WC predicts that a neutral Mo vacancy in NbMoO4 (I-4m2) (30-atom cell, from the pure elements) (remark: doubtful: it includes the strain energy of another functional's geometry) has a defect formation energy of 2.02 eV.
PBEsol predicts that the (100) facet of CuGdOSe (P4/nmm, #129) (7.8 Å thin film) has a magnetic moment per atom of 1.75 μ_B/atom.
MACE-MPA-0 (machine-learned potential) predicts that the (100) surface of LaZrCu (Cmcm) (10.1 Å film) has a surface energy per unit area of 0.95 J m-2.
HSE06 gives a neutral H interstitial defect in Ni4Ti3Ge2Si2 (C2/m, #12) (33 atoms per supercell, pure elements as reference) (remark: doubtful: it includes the strain energy of another functional's geometry) a defect formation energy of 0.83 eV.
HSE06 predicts that Y2NiPd7P4 (yttrium nickel palladium phosphide) (P-1, #2) (closely spaced impurity pair) has a density of states within about 0.4 eV of the Fermi energy of 0.297 states/eV per atom.
PET-OMAD-S (machine-learned potential) predicts that an Al substitutional on Si in orthorhombic Pt3Si (1 out of 8) has a substitution energy E_sub of -0.49 eV.
LDA gives the (001) facet of TaIrSi (tantalum iridium silicide) (Pnma, #62) (10.9 Å thin film) (remark: doubtful: it includes the strain energy of another functional's geometry) a surface energy per unit area of 3.26 J m-2.
HSE06 gives a neutral vacant Rh site (next to 4 Pt, 4 Rh and 4 V) in intermetallic VRh2Pt (Ama2, #40) (32 atoms per supercell, pure elements as reference) (remark: doubtful: it includes the strain energy of another functional's geometry) a defect formation energy of 2.20 eV.
r²SCAN gives the (11-20) surface of FePt2Ni2 (R3m) (8.0 Å film) a work function Φ of 4.68 eV.
HSE06 gives Ta4MoVC6 (tantalum molybdenum vanadium carbide) (C2/m, #12) a density of states within about 0.4 eV of the Fermi energy of 0.335 states/eV per atom.
r²SCAN gives a neutral Au-on-Ag antisite (site 1 of 7) in intermetallic AuAg12Sn3 (Amm2, #38) (cell size N_atoms = 32) a density of states within about 0.4 eV of the Fermi energy of 0.277 states/eV per atom.
r2SCAN+SOC predicts that the (010) surface of ScRh6Ga5 (Cmmm) (12.8 Å film) has a density of states within about 0.2 eV of the Fermi energy of 0.369 states/eV per atom.
optPBE-vdW gives an ultrathin sheet of TaMoSe4 (tantalum molybdenum selenide) (Pm, #6) (2L) a work function Φ of 5.69 eV.
r²SCAN predicts that a neutral Ga-on-Zn antisite (next to 4 Mg and 8 Pd) in intermetallic MgPd4Zn2Ga (P4/mmm, #123) (cell size N_atoms = 32) has a mean outward relaxation of the nearest neighbours around the defect of -0.002 Å and a greatest distance moved by any host atom of 0.024 Å.
r²SCAN predicts that the (010) facet of Al3NiRh2Zr2Hf (Amm2, #38) (6.1 Å thin film) has a surface energy per unit area of 2.14 J m-2.
r2SCAN+D3(BJ) predicts that BiSc2SbSe6 (Cm, #8) has an incompressibility of 37 GPa.
HSE06 gives intermetallic Y2IrPt3Al4 (P-4m2, #115) a density of states within about 0.4 eV of the Fermi energy of 0.447 states/eV per atom.
r²SCAN gives the (110) facet of intermetallic TiRu2Pt2Al3 (P4mm, #99) (6.5 Å thin film) a density of states within about 0.2 eV of the Fermi energy of 0.389 states/eV per atom.
r²SCAN predicts that a neutral Cu-on-Mg antisite in MgCuP (F-43m) (24-atom cell) (remark: doubtful) has a total magnetic moment per cell of 0.401 Bohr magnetons and a largest on-site spin moment of 0.029 Bohr magnetons.
PBEsol predicts that a neutral In vacancy (11-fold site) in MgIn8Bi6 (R-3) (30-atom cell, from the pure elements) has a defect formation energy of 0.30 eV.
PET-OMat-S+D3(BJ) (machine-learned potential) gives a Co substitutional on Ga (site 2 of 2) in β-digallium triselenide (Cc, #9) (1 out of 12) a substitution energy E_sub of 1.82 eV.
optB88-vdW predicts that an In substitutional on Ge in La2Rh3Ge (lanthanum rhodium germanide) (R-3m, #166) (1 out of 4) (remark: doubtful: it includes the strain energy of another functional's geometry) has a substitution energy E_sub of 0.51 eV.
r2SCAN+D4 gives a neutral vacant O site (site 4 of 4) in CuRb4Si2O7 (P-1, #2) (cell size N_atoms = 28) a calculated ε(lowest unoccupied) − ε(highest occupied) of 0.331 eV.
MS-B86bl gives a neutral Ca-on-Sr antisite in SrCaAuSi3 (strontium calcium gold silicide) (Fmmm, #69) (cell size N_atoms = 24) a density of states within about 0.4 eV of the Fermi energy of 0.199 states/eV per atom.
TM predicts that Cu substituting for Ni in YNiSi (I41md) (1 in 10) (remark: doubtful: it includes the strain energy of another functional's geometry) has a substitution energy E_sub of 0.42 eV.
MS1 predicts that the (11-20) facet of Ba2NH (barium nitride hydride) (P-3m1, #164) (5.8 Å thin film) has a calculated VBM–CBM gap of 0.70 eV.
PBEsol gives a Cd substitutional on Pd (10-fold site) in intermetallic ScPdSn (P-62c, #190) (1 out of 12) (remark: doubtful) a density of states within about 0.4 eV of the Fermi energy of 0.387 states/eV per atom.
mBEEF gives the (100) facet of Sc2BiO (scandium bismuth oxide) (P4/nmm, #129) (10.5 Å thin film) a work function Φ of 3.36 eV.
HISS+SOC predicts that the (110) facet of TaNbSi (tantalum niobium silicide) (Fmmm, #69) (8.8 Å thin film) has a density of states within about 0.2 eV of the Fermi energy of 0.445 states/eV per atom.
PBEsol gives UAsTe (P4/nmm, #129) a lattice parameter a of 4.071 Å and a lattice parameter c of 8.656 Å. In experiments on it, a = 4.167, c = 8.764 Å (diffraction).
r²SCAN gives the (010) facet of intermetallic Au3GaSn (P21/m, #11) (6.3 Å thin film) an average nearest-neighbor distance of 2.624 Å, a film thickness (nucleus to nucleus) of 5.044 Å and a shortest interatomic distance of 2.472 Å.
r2SCAN+D3(BJ)-ATM predicts that a neutral Nb vacancy in TaNb2WS8 (Imm2) (24-atom cell, from the pure elements) has a defect formation energy of 6.08 eV.